- Pd2AuAgSn4 [P-3m1]: r2SCAN meta-GGA cell parameter a 4.182 angstrom, cell length c 11.31 angstrom, density 9.617 g/cm3, mean nearest-neighbor separation 2.763 angstrom, shortest Sn–X distance (X in the first shell) 2.730 angstrom, distance from tin to the furthest atom in its first coordination sphere 2.869 angstrom
- Ta2MnPd9 [P4/mmm]: PET-OMat-S (machine-learned potential) wavenumber of the lowest-lying optical phonon at the Brillouin zone centre (negative if imaginary) 65.60 cm^-1
- Cu3Au-type Ni3Sn: MS-B86bl average Fermi velocity 1.468 10⁵ m/s
- RuCu2O2F4 [C2/m]: LDA+U hole effective mass mh* harmonically averaged over directions 1.739 m0
- Ni5PtCu10 [Cmmm]: EAM (force field) Hill shear modulus 68.80 GPa, Young's modulus E in the Hill approximation 179.1 GPa, ν_VRH 0.301, speed of sound (longitudinal, polycrystalline) 4.876 km/s, polycrystalline shear wave velocity 2.599 km/s, elastic Debye temperature θD 383.5 K
- BaGa2HfO6 [R-3]: MACE-MPA-0+D3(BJ) (machine-learned potential) Hill shear modulus 39.59 GPa, Young's modulus E in the Hill approximation 104.6 GPa, single-crystal elastic constant C11 215.3 GPa, single-crystal elastic constant C12 88.88 GPa, single-crystal elastic constant C13 45.34 GPa, single-crystal elastic constant C33 131.1 GPa
- Cd3HgTe4 [Amm2]: MS1 (remark: doubtful: it includes the strain energy of another functional's geometry) energy per atom referenced to the I-42m atomic arrangement -0.631 meV atom⁻¹
- titanium(II) sulfide [P-6m2], biaxial ε∥ = +2.4%, (11-20) plane: r2SCAN meta-GGA volume per atom 15.4 Å³ per atom; vs experiment: unstrained TiS (R-3m): volume = 14.86 Å³/atom (diffraction)
- BaAgAlGa2 [Imm2]: r2SCAN meta-GGA density 5.961 g/cm3, mean nearest-neighbor separation 2.824 angstrom, cell parameter a 4.438 angstrom, cell parameter along the b axis 4.469 angstrom, cell length c 11.56 angstrom, avg. NN distance at the Al site (4 neighbors) 2.685 angstrom
- Sc2Ir3Pb2 [R3m]: r2SCAN+SOC (remark: doubtful: it includes the strain energy of another functional's geometry) heat of formation -0.51 eV/atom
- Mo7Co [R-3m]: PBEsol+DMFT (remark: not the ground state) largest local d moment surviving at long times in the paramagnet 1.127 μB, maximum short-time (τ = 0) d-shell moment 1.777 μB, quasiparticle mass renormalisation 2.264
- Zn7S5SeTe [R3m]: DFT (PBEsol) heat of formation -0.46 eV/atom
- MnVCl4I2 [C2/m]: r2SCAN+rVV10 heat of formation -1.31 eV/atom
- YZnAl4 [F-43m]: SevenNet-0 (machine-learned potential) single-crystal elastic constant C11 91.83 GPa, single-crystal elastic constant C12 60.07 GPa, single-crystal elastic constant C44 -111.6 GPa
- Mg2FeO4 [Cmmm], parallel spin alignment: WC average DOS within approximately ±0.4 eV of the Fermi level 0.435 states/eV per atom, spin polarisation of the electronic states near the Fermi level -99.95 %, max. atomic spin moment ms 1.703 μB
- 2H-tantalum(IV) sulfide [P6_3/mmc]: HSE06+D3(BJ) volume per atom 18.4 Å³ per atom; vs experiment: volume = 19.18 Å³/atom (diffraction)
- hcp scandium: DFT-LDA average DOS within approximately ±0.4 eV of the Fermi level 1.653 states/eV per atom
- SrVO3 [P2_1/m]: AM05+U magnetization M 0.20 μB per atom
- LiIrSi2O6 [R3]: DFT-LDA effective mass of electrons 1.08 m0
- Ba2Co3O5 [Immm]: AM05 average DOS within approximately ±0.2 eV of the Fermi level 0.886 states/eV per atom, spin polarisation of the electronic states near the Fermi level -69.11 %, max. atomic spin moment ms 2.333 μB
- Ag2AlGaS4 [I-42m]: MACE-MPA-0 (machine-learned potential) single-crystal elastic constant C44 24.72 GPa, ν_VRH 0.350, speed of sound (longitudinal, polycrystalline) 4.573 km/s, polycrystalline shear wave velocity 2.199 km/s, elastic Debye temperature θD 263.2 K
- Sc2C3N6 [R-3c], at 10 GPa: HSE06 hybrid DFT theoretical band gap 4.22 eV
- YRu3Si2 [P6/mmm]: r2SCAN meta-GGA cell parameter a 5.545 angstrom, cell length c 3.598 angstrom, density 7.770 g/cm3, mean nearest-neighbor separation 2.540 angstrom, shortest Si–X distance (X in the first shell) 2.408 angstrom, distance from silicon to the furthest atom in its first coordination sphere 2.408 angstrom
- silver antimony sulfide [P4mm]: HSEsol volume per atom 21.3 Å³ per atom; vs experiment: AgSbS2 (C2/c): volume = 23.17 Å³/atom (diffraction)
- YCo3 [R-3m]: DFT (PBEsol) average DOS within approximately ±0.4 eV of the Fermi level 1.336 states/eV per atom, spin polarisation of the electronic states near the Fermi level -55.73 %, max. atomic spin moment ms 1.450 μB; vs experiment: ordered moment = 0.55 μB (single crystal, for Co, polarised neutron diffraction)
- Al7NSb6 [I-4m2]: DFT (PBEsol) volume per atom 25.3 Å³ per atom
- KLaTi2O6 [P4/mmm]: DFT (PBEsol) volume per atom 11.8 Å³ per atom
- Ag2HfSO6 [Fm-3m], under 5 GPa pressure: r2SCAN meta-GGA theoretical band gap 2.69 eV
- SrPbSSe [R3m]: DFT (PBEsol) wavenumber of the lowest-lying optical phonon at the Brillouin zone centre (negative if imaginary) 58.49 cm^-1, average high-frequency dielectric constant 8.030, isotropically averaged refractive index n(λ → ∞) 2.834
- UCdO4 [R-3m], biaxial ε∥ = +4.5%, (0001) plane: MACE-MPA-0+D3(BJ) (machine-learned potential) strain energy per atom 28.28 meV atom⁻¹, mean in-plane stress σ∥ (positive = tensile) 7.442 GPa
- IrRh2Fe3Co2 [Fmmm]: PBEsol+DMFT largest local d moment surviving at long times in the paramagnet 2.095 μB, maximum short-time (τ = 0) d-shell moment 2.542 μB
- HfFePd6 [P4/mmm], biaxial ε∥ = -0.8%, (001) plane: HSE12s magnetization M 0.57 μB per atom